| compound | space group | case | functional | remark | result | experiment |
|---|---|---|---|---|---|---|
| W₃PtS₈ | No. 187 | - | PBE+D3(BJ) | - | atomic volume 17.6 A^3/atom | - |
| ordered CuAl₀.₂₅Ga₀.₇₅O₂ | No. 164 | - | GGA-PBE | - | crystallographic density D_x 5.785 g/cm³; ⟨d_NN⟩ 1.903 Å; a-axis length 2.981 Å; unit-cell parameter c 23.06 Å; mean bond length between the Al site and its 6 nearest neighbours 1.963 Å | - |
| PtCaO₂ | No. 166 | - | GGA-PBEsol | - | enthalpy of formation -1.46 eV/atom | - |
| InGa₂P₂As | No. 156 | at 6 GPa | PET-MAD-S 1.6 (machine-learned potential) | - | atomic volume 21.2 A^3/atom | - |
| RuCuAl₄ | No. 11 | +3% uniaxial strain along [001] | GGA-PBEsol | - | a-axis length 4.090 Å; cell parameter along the b axis 5.569 Å; unit-cell parameter c 8.526 Å; crystallographic density D_x 4.672 g/cm³; ⟨d_NN⟩ 2.484 Å; min. Al–1NN distance 2.478 Å | - |
| ZnGeCSe | No. 24 | +4.5% biaxial strain in the (100) plane, other dimensions held | GGA-PBEsol | doubtful: the gap is so narrow that the bands may be inverted | harmonic mean of the directional hole effective masses 0.086 m_0 | - |
| Pt₂CuAl | No. 123 | +3.6% uniaxial strain along [001], other dimensions held | GGA-PBEsol | without LO-TO splitting | highest-frequency Γ mode without LO–TO splitting 234 cm-1 | - |
| CoNi3Si8 | Pmmm | -1% biaxial strain in the (001) plane | GGA-PBE | - | maximum first-shell bond length around cobalt 2.317 Å; perpendicular strain ε_⊥ along the (001) normal 0.801 % | - |
| cubic BaTiO3 | Pm-3m | - | LDA | - | theoretical VBM–CBM gap 1.75 eV | band gap = 3.41 eV (thermal gap from high-temperature equilibrium conductivity (above 600 C), conductivity minimum vs PO2) |
| NbOBrI | - | 2D form, +3% biaxial strain in its plane | rVV10 | - | theoretical VBM–CBM gap 0.98 eV | - |
| BaCaCu2Si2 | Pmm2 | on the lattice of BaCaAu2Si2 | GGA-PBEsol | - | ⟨d_NN⟩ 2.699 Å; mean bond length between the Cu site and its 3 nearest neighbours 2.474 Å | - |
| Pd | - | - | PET-MAD-S 1.6 (machine-learned potential) | - | bulk modulus B_0 174 GPa | bulk modulus = 189 GPa (fcc) |
| alpha-Fe | - | - | GGA-PBE | - | atomic volume 11.5 A^3/atom | volume = 11.84 Å³/atom (diffraction) |
| ordered Ge₀.₁₂₅Si₀.₈₇₅ | No. 38 | -0.5% uniaxial strain along [001] | CHGNet 0.3.0 (machine-learned potential) | without LO-TO splitting | highest-frequency Γ mode without LO–TO splitting 396 cm-1 | - |
| WSSe | - | 2D form, +1% biaxial strain in its plane | GGA-PBEsol | - | average electron effective mass 0.32 m_0 | - |
| MgHgZn₄S₆ | No. 160 | - | PET-OMat-S (machine-learned potential) | - | enthalpy of formation -0.78 eV/atom | - |
| ordered Cd₀.₂₅Mg₀.₇₅S₀.₇₅Te₀.₂₅ | No. 156 | +2% biaxial strain in the (0001) plane | PET-MAD-S 1.6+D3(BJ) (machine-learned potential) | - | atomic volume 25.9 A^3/atom | - |
| ordered GeSe₀.₇₅Te₀.₂₅ | No. 6 | -3.6% biaxial strain in the (001) plane, other dimensions held | LDA | doubtful: it relaxed to a cell whose proportions differ from the given one's by over 8% | elastic strain energy 22.40 meV/atom; average in-plane normal stress (+ tensile, − compressive) -4.537 GPa | - |
| LaYAu₂Bi₄ | No. 99 | -1% uniaxial strain along [100] | revPBE | - | N(E) within ~0.2 eV of E_F 0.384 states/eV per atom | - |
| ReSeTe | - | 2D form | r²SCAN | - | N(E) within ~0.2 eV of E_F 0.287 states/eV per atom | - |
| CuCrS₂ | No. 160 | - | MACE-MPA-0 (machine-learned potential) | - | atomic volume 16.7 A^3/atom | volume = 16.35 Å³/atom (diffraction) |
| CsMnI₃ | No. 194 | +3% biaxial strain in the (0001) plane | r²SCAN | - | perpendicular strain ε_⊥ along the (0001) normal -0.752 % | - |
| ordered ScTa₀.₅Nb₀.₅Se₃ | No. 146 | +1% biaxial strain in the (0001) plane | GGA-PBEsol | - | N(E) within ~0.2 eV of E_F 0.531 states/eV per atom | - |
| MgCd2ZnSe4 | Amm2 | - | PBE+D3(BJ) | - | theoretical VBM–CBM gap 1.09 eV | - |
| Sr₃ZrTi₂O₉ | No. 123 | - | GGA-PBE | - | atomic volume 13.0 A^3/atom | - |
| D022 HfAl₃ | No. 139 | - | SCAN | - | N(E) within ~0.2 eV of E_F 0.310 states/eV per atom; average electron speed at the Fermi level 6.861 10⁵ m/s | - |
| SiO₂ | No. 20 | - | HSE06@PBE | - | theoretical E_g (direct) 7.542 eV | SiO2 (P42/mnm): optical gap = 8.75 eV (single crystal, 290 K, optical absorption threshold) |
| ordered Ge₀.₇₅Si₀.₂₅ | No. 187 | - | GW (G0W0@PBE) | doubtful: the step to a band edge, which was taken from another method's bands, may not hold here | theoretical VBM–CBM gap 0.59 eV | - |
| SrFeOTe | No. 63 | - | r²SCAN | - | N(E) within ~0.2 eV of E_F 0.328 states/eV per atom; DOS spin polarization near E_F -7.47 %; maximum local spin moment 3.092 Bohr magnetons | - |
| ZnCl₂ | No. 166 | at 1 GPa | PET-MAD-S 1.6+D3(BJ) (machine-learned potential) | - | atomic volume 20.3 A^3/atom | ZnCl2 (P21/c) at ambient pressure: volume = 25.10 Å³/atom (diffraction) |
| ordered InSe₀.₅S₀.₅ | No. 31 | at 2 GPa | GGA-PBE | - | a-axis length 4.065 Å; cell parameter along the b axis 4.460 Å; unit-cell parameter c 10.94 Å; crystallographic density D_x 5.702 g/cm³; ⟨d_NN⟩ 2.586 Å | - |
| 3R-CuCrO₂ | - | on the lattice of PdCrO2 | GGA-PBE | - | total magnetic moment per atom 0.75 μB/atom | - |